First-principles data

CdI2-type palladium ditelluride, (0001) in-plane biaxial strain of +2% by LDA → N(E) within ~0.2 eV of E$_F$ 0.508 states/eV per atom
monoclinic HfPt$_3$Si$_4$ (No. 6), uniaxial strain ∥ [100]: +1.6% by PET-MAD-S 1.6 (machine-learned potential) → energy relative to the unstrained structure 1.993 meV/atom, σ$_{uniaxial}$ (tensile > 0) 2.439 GPa
NiCl$_2$ (nickelous chloride), two-dimensional crystal by SCAN → CBM depth below vacuum 4.67 eV
monoclinic ordered InTe$_{0.25}$Se$_{0.25}$S$_{0.5}$ (No. 6), (001) in-plane biaxial strain of -0.75% by MACE-MPA-0 (machine-learned potential) (remark: doubtful: it relaxed to a cell whose proportions differ from the given one's by over 8%) → energy relative to the unstrained structure 0.385 meV/atom, average in-plane stress (tensile positive) -0.290 GPa
rhombohedral Hf$_2$Mo$_3$N$_5$ (No. 166) by LAK (remark: doubtful: it includes the strain energy of another functional's geometry) → E$_{form}$ -0.73 eV/atom
TiAs (Fm-3m) by LDA → N(E) within ~0.2 eV of E$_F$ 0.725 states/eV per atom, average band velocity magnitude at E$_F$ 4.574 10⁵ m/s, Hill shear modulus 73.50 GPa, VRH-averaged elastic modulus E 186.9 GPa, c$_{11}$ 330.7 GPa, c$_{12}$ 39.45 GPa
tetragonal PbZrO$_2$Se (No. 123), external pressure of 6 GPa by r2SCAN → V/N 18.0 A^3/atom
monoclinic LiFeS$_2$O$_8$ (No. 12), external pressure of 4 GPa by PBEsol → largest atomic spin magnetic moment 3.781 μ_B; vs lab value: LiFeS2O8 (P21/c) at ambient pressure: ordered moment = 4.33 μB (for Fe, 1.85 K, neutron powder diffraction)